| Compound | Symmetry | System | Functional | Remark | Highest optical phonon frequency at Γ [cm⁻¹] | measured |
|---|---|---|---|---|---|---|
| HgTe (mercury telluride) | F4̄3m | - | DFT (PBE) | without LO-TO splitting | 97 | HgTe (zinc blende, F-43m): highest zone-centre phonon = 116 cm⁻¹ (film, 1.5 K, resonant Raman scattering) |
| GaAl₂P₂Sb | P3m1 | - | DFT-LDA | without LO-TO splitting | 439 | - |
| KGaF₄ (potassium tetrafluorogallate) | I4̄m2 | - | DFT (PBEsol) | without LO-TO splitting | 597 | - |
| BaWO₃ | Pm3̄m | - | PET-OMAD-S (machine-learned potential) | without LO-TO splitting | 574 | - |
| Ge₆SSe₃Te₂ | Cm | - | DFT (PBEsol) | without LO-TO splitting | 237 | - |
| YScIn₂N₄ | Pmmm | - | DFT (PBE) | without LO-TO splitting | 534 | - |
| vacancy-ordered double perovskite cesium hexachloroplumbate(IV) | Fm3̄m | at 1.5 GPa | DFT (PBE) | without LO-TO splitting | 259 | - |
| CeRhCd₂In₃ | P4̄m2 | - | PET-OMat-S (machine-learned potential) | without LO-TO splitting | 180 | - |
| Si (silicon) | C2/m | - | GFN1-xTB (tight binding) | without LO-TO splitting | 464 | Si (diamond cubic, Fd-3m): highest zone-centre phonon = 520 cm⁻¹ (single crystal, micro-Raman) |
| InCuO | C2/m | - | SevenNet-0 (machine-learned potential) | without LO-TO splitting | 661 | - |
| antifluorite magnesium stannide | Fm3̄m | at 2 GPa | DFT-LDA | without LO-TO splitting | 234 | Mg2Sn (antifluorite, Fm-3m) at ambient pressure: highest zone-centre phonon = 221 cm⁻¹ (ceramic, 300 K, Raman spectroscopy) |
| Li₂PbO₃ (lithium metaplumbate) | C2/c | - | DFT (PBEsol) | without LO-TO splitting | 609 | - |
| BaSnZr₂O₆ | Pmm2 | - | PW91 | without LO-TO splitting | 691 | - |
| Na2LiBiO4 | P-6m2 | - | revPBE | without LO-TO splitting | 495 | - |
| Cu3N | Pm-3m | -3.6% uniaxial strain along [001] | DFT (PBEsol) | without LO-TO splitting | 833 | Cu3N (cubic anti-ReO3, Pm-3m): highest zone-centre phonon = 629.1 cm⁻¹ (film, FTIR reflectivity and transmissivity) |
| InAlN₂ | P3m1 | - | DFT (PBE) | without LO-TO splitting | 689 | - |